## trigonal Ga3N2Sb (P3m1, #156)
DFT (PBEsol) results
energy of formation: -0.26 eV per atom

## rhombohedral barium titanate, (0001) in-plane biaxial strain of +1.5%
WC results
volume: 13.2 Å³ per atom
experimental value: unstrained BaTiO3 (R3m): volume 12.84 Å³/atom (diffraction)

## hexagonal InB5N6 (P-62m, #189), pressure: 2 GPa
rev-vdW-DF2 results
volume: 9.8 Å³ per atom

## orthorhombic VCo3Si8 (Cmmm, #65)
GFN1-xTB (tight binding) results
volume: 14.3 Å³ per atom

## hexagonal Na2SrSnO4 (P-6m2, #187), +1.6% strain along [0001], no Poisson relaxation
HSE06@PBE results
calculated smallest direct gap: 2.493 eV

## rhombohedral AlBNAs (R3m, #160)
DFT-LDA results
lowest optical phonon at the zone centre (negative if imaginary): 156.3 cm⁻¹

## tetragonal HZO (P-4m2, #115)
DFT (PBE) results
remark: without LO-TO splitting
top optical phonon: 647 cm⁻¹

## rhombohedral TiMo (R-3m, #166)
DFT (PBE) results
density of states within about 0.2 eV of the Fermi level: 1.267 states/eV per atom
energy relative to the Cmme structure: 189.9 meV/atom